Relaxed structures from a DFT study of interstitial K in BAs (F-43m)

They can include metastable forms and reference structures, such as a clean host or a free molecule. Learned potentials proposed many of the starting structures, and made any amorphous part.

A periodic cell (As27B27K, atomic moments summing to 0.6 μB), relaxed in r2SCAN with forces of up to 0.24 eV/Å left:
55
Lattice="-7.1767 0 7.1767 0 7.1767 7.1767 -7.1767 7.1767 0" pbc="T T T"
B -0.047 0.059 0.07
B -2.455 0.074 2.385
B -4.799 2.418 2.407
B -7.17 4.797 2.386
As -3.577 3.592 3.581
As -5.967 5.981 3.578
As -8.392 8.408 3.555
B -7.182 7.199 4.731
B -7.191 2.416 4.812
B -4.77 4.783 4.786
B -2.402 7.203 4.809
B -9.562 9.575 4.789
B -4.853 0.111 4.917
B -0.097 4.868 4.917
As -8.389 5.972 5.882
As -5.954 8.406 5.882
As -5.938 3.552 5.976
As -3.538 5.956 5.969
As -10.751 8.343 5.995
As -8.329 10.768 5.991
B -7.211 4.759 7.067
B -4.739 7.224 7.062
B -11.987 4.824 7.178
B -9.516 7.117 7.172
B -11.939 9.515 7.191
B -7.106 9.527 7.169
B -9.503 11.955 7.186
As -10.039 10.053 7.76
As -5.794 5.814 8.017
As -8.408 3.637 8.331
As -3.621 8.428 8.329
As -10.759 5.987 8.36
As -8.111 8.124 8.383
As -13.166 8.423 8.409
As -5.975 10.774 8.36
As -8.408 13.182 8.409
B -7.233 2.466 9.561
B -9.579 4.811 9.583
B -11.961 7.182 9.562
B -9.305 9.316 9.55
K -11.094 11.121 9.674
B -6.884 6.897 9.795
B -5.654 5.677 9.968
As -10.738 8.362 10.733
As -8.348 10.755 10.737
As -8.414 5.993 10.82
As -5.975 8.43 10.821
As -13.413 10.942 10.832
As -10.929 13.436 10.827
B -12 9.662 11.877
B -9.649 12.02 11.88
As -10.811 10.829 13.111
As -8.393 8.408 13.169
As -13.212 13.227 13.209
B -9.612 9.628 14.32

A periodic cell (As27B27K, atomic moments summing to 0.6 μB), relaxed in r2SCAN with forces of up to 0.15 eV/Å left:
55
Lattice="-7.1767 0 7.1767 0 7.1767 7.1767 -7.1767 7.1767 0" pbc="T T T"
B -2.401 4.785 2.406
B -7.187 9.513 2.458
As -3.623 3.623 3.564
As -6.02 6.025 3.559
As -8.472 8.364 3.556
B -7.113 2.446 4.748
B -4.803 4.851 4.741
B -7.303 7.143 4.744
B -4.789 0.014 4.79
B -2.449 2.411 4.782
B -9.543 4.824 4.775
B -7.18 11.915 4.871
B -4.518 9.309 5.075
As -3.53 6.129 5.735
As -5.943 3.633 5.981
As -8.379 5.959 6.009
As -10.775 8.374 5.992
As -8.467 10.799 6.004
As -6.337 8.238 6.115
B -4.398 8.08 6.294
B -9.442 2.513 7.113
B -2.479 4.878 7.142
B -7.174 0.029 7.162
B -4.789 2.403 7.189
B -7.17 4.741 7.197
B -11.949 4.801 7.165
B -9.57 7.176 7.196
B -7.292 9.618 7.228
K -4.74 6.375 8.029
As -3.528 8.647 8.214
As -6.017 10.809 8.337
As -8.416 13.211 8.327
As -8.363 3.554 8.387
As -10.769 5.98 8.38
As -8.37 8.344 8.42
As -13.166 8.384 8.377
As -10.792 10.767 8.399
As -6.598 5.263 9.118
B -2.483 7.228 9.48
B -4.802 9.634 9.519
B -7.209 12.013 9.532
B -11.956 7.201 9.565
B -7.164 7.176 9.643
B -9.549 9.594 9.56
B -11.964 11.741 9.835
As -10.697 8.378 10.711
As -5.94 8.391 10.723
As -8.357 10.801 10.744
As -8.36 5.964 10.816
As -10.782 13.157 10.78
As -13.129 10.516 11.029
B -9.447 7.231 11.859
As -8.306 8.428 13.104
As -10.686 10.832 13.146
As -13.159 13.165 13.16
